We ran PBEsol+DMFT on Fe₂AlSi (space group #221) and found that its largest local d moment surviving at long times in the paramagnet is 0.190 μB and its largest instantaneous d-electron local moment is 1.589 μB. We ran PBEsol on the (112̄0) facet of NaCu₄S₄ (space group #164) (film thickness 7.5 Å) and found that its computed band-gap energy is 0.00 eV. We ran HSE06 on the (112̄0) facet of TlCoBiCl₆ (space group #149) (film thickness 10.0 Å) and found that its specific surface energy is 0.12 J/m2. When a sheet of Nb2MoSe6 (space group C2/m) (2 layers) is calculated with HISS, the average DOS within approximately ±0.2 eV of the Fermi level is 0.165 states/eV per atom. We ran r2SCAN+SOC on the Ga_{Zn} defect in BaLaAu₂Zn₂ (space group #164) (1/8 substitution) and found that its energy of substitution is -0.31 eV. We ran PBEsol on Ag substituting for Bi (9-fold site) in Sr2Bi3 (space group C2/m) (1 in 15) and found that its energy of substitution is 0.23 eV. When the (112̄0) facet of Pb₂CdSTe₂ (space group #164) (film thickness 8.7 Å) is calculated with PBEsol, the specific surface energy is 0.28 J/m2. When a sheet of SnGeS2Se2 (space group P21/m) (2 layers) is calculated with rVV10 (remark: doubtful: the gap is so narrow that the bands may be inverted), the electron effective mass is 0.32 m0. We ran HSE06 on the (101̄0) facet of Zr₃IrGa₅ (space group #189) (film thickness 11.5 Å) and found that its work function is 3.69 eV. We ran r²SCAN on Mg2Pd3Sn (space group C2/m) and found that its a-axis length is 7.852 Å, its length of lattice vector b is 4.532 Å, its lattice constant c is 5.526 Å, its crystal density is 8.218 g/cc, its average nearest-neighbor distance ⟨dNN⟩ is 2.740 Å and its mean Sn–neighbor distance (8 nearest neighbors) is 2.774 Å. We ran PBEsol+DMFT on the Li_{Mn}× defect in LiMnSb (space group #129) (calculated in a cell of 24 atoms) and found that its largest local d moment surviving at long times in the paramagnet is 4.728 μB and its largest instantaneous d-electron local moment is 4.759 μB. When Pd₂Co₂Ni₂Si₃ (space group #38) is calculated with r²SCAN (remark: doubtful: a missing or small moment may come from starting with too little spin, or none), the average DOS within approximately ±0.4 eV of the Fermi level is 0.732 states/eV per atom. When a free-standing 2D crystal of NbSiSe (space group #129) (2L) is calculated with HSE06+D3(BJ), the computed band-gap energy is 0.00 eV. We ran PBEsol on the (001) facet of Sc₅CN₄ (space group #87) (film thickness 4.5 Å) and found that its specific surface energy is 1.37 J/m2. We ran GW (G₀W₀@r2SCAN) on tritin tetroxide (Sn₃O₄) (space group #14) and found that its computed largest spacing between adjacent energy levels near the Fermi level is 2.734 eV and its computed HOMO-LUMO energy gap ΔEHL is 2.734 eV. In the lab, Sn3O4 (P21/c) shows a band gap of 2.61 eV (nanostructure, diffuse reflectance). When the (112̄0) facet of TiPd₄Al₃ (space group #166) (film thickness 4.3 Å) is calculated with WC, the average DOS within approximately ±0.2 eV of the Fermi level is 0.741 states/eV per atom. When the (100) facet of BiSO (space group #139) (film thickness 3.9 Å) is calculated with r²SCAN, the specific surface energy is 0.38 J/m2. We ran PET-OMAD-S (machine-learned potential) on the (100) facet of MgTi₂Pt₂ (space group #127) (film thickness 3.8 Å) and found that its specific surface energy is 1.95 J/m2. When Au substituting for Cd in CdZn3S2Se2 (space group Cm) (1 in 4) is calculated with HSE06 (remark: doubtful: a missing or small moment may come from starting with too little spin, or none), the computed HOMO-LUMO energy gap ΔEHL is 0.000 eV. When a sheet of WMoTe4 is calculated with LDA, the electron affinity (EA) is 4.10 eV. When the (001) facet of Rb₂PdH₂ (space group #139) (film thickness 12.7 Å) is calculated with AM05, the specific surface energy is 0.09 J/m2. When Nb2CoNi3 (space group P63/mmc) is calculated with SevenNet-l3i5 (machine-learned potential), the mean atomic volume is 12.9 Å3/atom. When NiHfAs₂ (space group #62) is calculated with PBEsol, the computed band-gap energy is 0.00 eV. When the O_{S} defect in Ag₂CdSiS₂Se₂ (space group #42) (1/8 substitution) is calculated with r²SCAN, the computed largest spacing between adjacent energy levels near the Fermi level is 0.627 eV and the computed HOMO-LUMO energy gap ΔEHL is 0.627 eV.